DFT results

* scheelite-type ZrGeO<sub>4</sub>, -1.5% biaxial strain in the (001) plane: hybrid DFT (HSE06) (remark: without LO-TO splitting) highest optical phonon frequency at Γ 831 cm-1 [lab value: unstrained ZrGeO4 (I41/a): highest zone-centre phonon = 802 cm⁻¹ (powder, Raman spectroscopy)]
* In<sub>2</sub>HfY<sub>2</sub> (Immm, no. 71): DFT (PBEsol) softest optical mode frequency at q = 0 (negative if unstable) 40.64 cm-1, dimensionless electron–phonon coupling λ<sub>el</sub>-ph 0.429, electronic mean free path at room temperature 3.056 nm
* Sc<sub>2</sub>Ca<sub>3</sub>O<sub>6</sub> (I4/mmm, no. 139), on the lattice of Ca3Al2O6: DD-RSH-CAM calculated E<sub>g</sub> 6.13 eV
* CuW<sub>4</sub> (I4/m, no. 87): PBEsol+DMFT highest long-lived on-site d-electron moment in the paramagnetic (PM) phase 0.012 μB, maximum instantaneous local moment of a d shell 0.491 μB, quasi-particle mass in units of the bare band mass 1.002
* InSn<sub>3</sub>Au<sub>2</sub> (P-6m2, no. 187): DFT (PBEsol) K<sub>0</sub> 59 GPa
* PdSc<sub>2</sub>Si<sub>2</sub> (P4/mbm, no. 127): hybrid DFT (HSE06) N(E) within ~0.2 eV of E<sub>F</sub> 0.382 states/eV per atom
* CdCa<sub>3</sub>F<sub>8</sub> (Pm-3m, no. 221): DFT (r2SCAN) G<sub>VRH</sub> 41.85 GPa, Young's modulus E in the Hill approximation 109.7 GPa, highest Gamma-point phonon wavenumber of the calculated cell 403.4 cm-1, mixing energy relative to CaF<sub>2</sub> and CdF<sub>2</sub> in the Fm-3m structure 1.876 meV per atom, polycrystalline Poisson's ratio ν (Hill average) 0.310, longitudinal wave velocity of the polycrystalline aggregate 6.194 km/s
* PtCa<sub>2</sub>P (Amm2, no. 38): hybrid DFT (HSE06) (remark: without LO-TO splitting) highest optical phonon frequency at Γ 323 cm-1
* NbMo<sub>2</sub>ZrN<sub>4</sub> (P4/mmm, no. 123), on the lattice of ZrTi2NbN4: hybrid DFT (HSE06) calculated E<sub>g</sub> 0.00 eV
* SrBaAsBr (R3m, no. 160): DFT (PBEsol) softest optical mode frequency at q = 0 (negative if unstable) 57.83 cm-1, relative permittivity ε<sub>r</sub> (electronic contribution, averaged over directions) 6.130, Tr(κ<sub>L</sub>)/3 at room temperature 1.092 W/(m·K), κ<sub>lat</sub> ⊥ c at room temperature 1.321 W/(m·K), lattice thermal conductivity in the c direction at room temperature 0.634 W/(m·K), mean phonon thermal conductivity κ<sub>ph</sub> at room temperature, excluding phonon-isotope scattering 1.095 W/(m·K)
* Mo<sub>2</sub>SrSi<sub>2</sub>C (P4/mmm, no. 123): rVV10 ΔH<sub>f</sub> -0.25 eV atom⁻¹
* CsVS2 (C2/c), -3% uniaxial strain along [010]: MS-PBEl largest on-site spin moment 0.000 μB
* cubic perovskite CdCsCl<sub>3</sub>, +1.5% biaxial strain in the (001) plane: PBEsol+D3 calculated E<sub>g</sub> 1.60 eV [lab value: unstrained CdCsCl3 (P63/mmc): optical gap = 4.75 eV (optical absorption)]
* AlGa<sub>3</sub>Sb<sub>4</sub> (Amm2, no. 38): GW (G₀W₀@HSE06) calculated E<sub>g</sub> 1.19 eV
* CrRbSe<sub>2</sub> (R3m, no. 160): DFT (r2SCAN) atomic volume 26.8 Å3/atom
* Pb5Si3 (Amm2): DFT-LDA N(E) within ~0.2 eV of E<sub>F</sub> 0.354 states/eV per atom
* TiO<sub>2</sub>(B) (C2/m, no. 12), +0.5% uniaxial strain along [001]: PET-OMAD-S (machine-learned potential) elastic strain energy 0.173 meV per atom, uniaxial tensile stress (negative in compression) 0.964 GPa
* Cu2HgSnSeSTe2 (P1): DFT (r2SCAN) N(E) within ~0.4 eV of E<sub>F</sub> 0.111 states/eV per atom, highest Gamma-point phonon wavenumber of the calculated cell 295.4 cm-1, mixing energy relative to Cu<sub>2</sub>HgSnSe<sub>2</sub>Te<sub>2</sub> and Cu<sub>2</sub>HgSnS<sub>2</sub>Te<sub>2</sub> in the C2 structure 0.381 meV per atom
* Sc<sub>3</sub>FeN (Pm-3m, no. 221): PET-OMat-S (machine-learned potential) softest optical mode frequency at q = 0 (negative if unstable) -55.90 cm-1
* SrGe<sub>2</sub>Se<sub>3</sub> (P-3m1, no. 164): hybrid DFT (HSE06) atomic volume 25.2 Å3/atom
* RuTaGe (P-6m2, no. 187): DFT (PBEsol) atomic volume 15.1 Å3/atom
* NbCu3 (P4/nmm): r²SCAN+SOC ΔH<sub>f</sub> 0.04 eV atom⁻¹
* Ga<sub>3</sub>La<sub>2</sub>Ca (P4/mmm, no. 123): hybrid DFT (HSE06) atomic volume 26.1 Å3/atom
* Co<sub>2</sub>LuGe<sub>2</sub> (I4/mmm, no. 139), +1.5% uniaxial strain along [001]: hybrid DFT (HSE06) calculated E<sub>g</sub> 0.00 eV